First-principles data

Q: What does PW91 give for Cu2O (space group Pn-3m) (+2.4% biaxial strain in the (111) plane)?
A: The energy difference ΔE with respect to the unstrained lattice is 2.376 meV atom⁻¹ and the mean in-plane stress σ_∥ (positive = tensile) is 1.411 GPa.

As measured, unstrained Al2O3 (R-3c) has a volume of 8.50 Å³/atom (diffraction).
Q: What does PET-MAD-S 1.6 (machine-learned potential) give for rhombohedral aluminium oxide (space group R3m, no. 160) (-0.75% uniaxial strain along [11-20])?
A: The V/N is 9.0 Å3/atom.

Q: What does PET-MAD-S 1.6 (machine-learned potential) give for trigonal ordered In0.25Ga0.125Al0.625N (space group P3m1, no. 156) (-1.6% biaxial strain in the (0001) plane)?
A: The V/N is 11.5 Å3/atom.

Q: What does SevenNet-0 (machine-learned potential) give for orthorhombic HfCrTiN3 (space group Imm2, no. 44)?
A: The formation energy from the elements is -1.32 eV atom⁻¹.

Experimentally, InF3 (R-3c) has a volume of 15.19 Å³/atom (diffraction).
Task: estimate the vdW-DF-C09 result for InF3 (space group R-3c) (started as R-3c).
Answer: V/N 14.1 Å3/atom

Task: estimate the PW91 result for trigonal ordered Cd0.5Hg0.5Se (space group P3m1, no. 156) (remark: doubtful: the gap is so narrow that the bands may be crossed or inverted).
Answer: calculated minimum direct band gap 0.031 eV

Q: What does r²SCAN give for orthorhombic MnIr2Au (space group Pmm2, no. 25) (remark: not the ground state; doubtful: it includes the strain energy of another functional's geometry)?
A: The formation energy from the elements is -0.04 eV atom⁻¹.

Task: estimate the PBE+D3(BJ) result for monoclinic HfTaSe4 (space group C2/m, no. 12).
Answer: mean distance between the tantalum site and the 6 closest atoms 2.609 Å

Task: estimate the PBEsol result for orthorhombic Pb3ZrTi2O9 (space group Pmm2, no. 25) (+1% biaxial strain in the (001) plane) (remark: doubtful).
Answer: directionally averaged hole effective mass (harmonic mean) 0.515 m₀

Task: estimate the LDA result for triclinic Hf4SO7 (space group P1, no. 1) (+2% uniaxial strain along [010]).
Answer: calculated electronic band gap 3.04 eV

Task: estimate the PBEsol result for monoclinic ordered Mg0.125Zn0.875O (space group Pm, no. 6) (-1% uniaxial strain along [001]).
Answer: calculated minimum direct band gap 0.883 eV

Q: What does PET-OMAD-S+D3(BJ) (machine-learned potential) give for trigonal GaAlNP (space group P3m1, no. 156) (+2% biaxial strain in the (0001) plane)?
A: The energy difference ΔE with respect to the unstrained lattice is 7.816 meV atom⁻¹ and the mean in-plane stress σ_∥ (positive = tensile) is 4.289 GPa.